Computed values

## AlPt (P4/nmm, No. 129)
HSE results
remark: doubtful: it includes the strain energy of another functional's geometry
enthalpy of formation: -1.1 eV atom⁻¹
experiment: AlPt (P213): formation enthalpy -199.9 kJ/mol (quoted from the de Boer and Pretorius compilations)

## WVRh6 (P-6m2)
GGA-PBEsol results
enthalpy of formation: -0.4 eV atom⁻¹

## Mo$_2$V (C2/m, No. 12)
SevenNet-0 (machine-learned potential) results
enthalpy of formation: -0.1 eV atom⁻¹

## Ti4LiAg (P4/mmm)
r²SCAN results
enthalpy of formation: 0.1 eV atom⁻¹

## Mg$_3$PbSeTe$_3$ (Pmm2, No. 25)
PET-MAD-S 1.6 (machine-learned potential) results
enthalpy of formation: -0.9 eV atom⁻¹

## Sc$_2$CsRbS$_4$ (P$\bar{6}$m2, No. 187)
WC results
enthalpy of formation: -1.8 eV atom⁻¹

## Sc2ZnAl3 (R-3m)
LDA results
remark: doubtful: it includes the strain energy of another functional's geometry
enthalpy of formation: -0.5 eV atom⁻¹

## ScLuSi$_2$O$_7$ (C2, No. 5)
GGA-PBEsol results
enthalpy of formation: -3.3 eV atom⁻¹